First-principles data

compound  space group  case  method  remark  volume per atom [Å³/atom]  experiment
OsIn3  P42/mnm  -  HSE06  -  22.6  -
high quartz (SiO₂)  -  under uniaxial strain of +1.6% in the [0001] direction  BKS (force field)  -  13.8  unstrained SiO2 (P6222): volume = 13.23 Å³/atom (diffraction)
Mo3VS2Se6  Pm  -2.4% biaxial strain in the (001) plane  r²SCAN+D3(BJ)  -  18.9  -
AgMn₂Nb₃  P4/mmm  -  r2SCAN  -  15.5  -
InMgF₅  Immm  -  AM05  -  14.1  -
MgMnNb₆  Pm3̄  under uniaxial strain of -0.8% in the [111] direction  HSE06  -  16.9  -
CuNi₂NbTi  Ama2  -  PBEsol  -  13.4  -
inverse Heusler CoFe₂Ge  -  -  LDA  -  10.9  -
Zr4IrRh3As4  P-43m  -  PET-OMAD-S+D3(BJ) (machine-learned potential)  -  17.9  -
FrRbK2Cl4  P2/m  -  HSE06  -  36.6  -
Ga₄Ni₂ScLu  Amm2  -  PBEsol  -  15.5  -
ZrHf₃S₅Te₃  P3m1  -  rev-vdW-DF2  -  24.9  -
Pb₂CGe  R3m  -  PET-OMat-S (machine-learned potential)  -  26.1  -
Ba2MnCrO6  Fm-3m  at 10 GPa  PBEsol  -  11.1  -
C₁₀H₂₄Cu₂N₄O₈  P1̄  at 0.5 gigapascals  r²SCAN+D4  not the ground state  8.1  C10H24Cu2N4O8 (P-1) at ambient pressure: volume = 8.57 Å³/atom (123 K, diffraction)
Co₃Si  P6₃/mmc  -  BEEF-vdW  -  10.5  -
NiRhAl4  Cmmm  -  PBEsol  -  13.6  -
Sb₂O₂Se  Immm  at 1 gigapascals  PBEsol  -  20.3  -
Heusler InNi₂U  -  -  MACE-MPA-0 (machine-learned potential)  -  17.6  -
WSSe  P3m1  -  r²SCAN+D3(BJ)  -  19.2  -
Pt₂HfSe₆  C2/m  -  r²SCAN+D3(BJ)  -  23.3  -
2H-NbS₂  -  -  HSE06+D3(BJ)  -  18.3  -
Cr₂TiS₆  C2/m  under uniaxial strain of -0.75% in the [010] direction  r²SCAN+rVV10  -  17.8  -
CoRu₂Ta  Pmm2  -  HSE06  -  13.5  -
Ru3Ir  P3m1  -  PBEsol  -  13.5  -
S  C2/c  -  rev-vdW-DF2  -  24.2  S (Fddd): volume = 25.52 Å³/atom (diffraction)
Cu₈AuPd₅  Amm2  at 2.5 gigapascals  PBEsol  doubtful: it relaxed to a cell whose proportions differ from the given one's by over 8%  12.7  -
AlAgPtSc  F4̄3m  -  PBEsol  -  16.4  -
Nb₂CoLaO₇Br  P4/mmm  -  PBEsol  -  14.6  -
SnCrRbSe₄  P1  ordered P1 structure with 56% unlike-atom pairs  r2SCAN  -  29.6  -
CoNi2  C2/m  -  PBEsol  -  10.4  -
Fr2AgBr6  Fm-3m  -  r2SCAN  -  35.1  -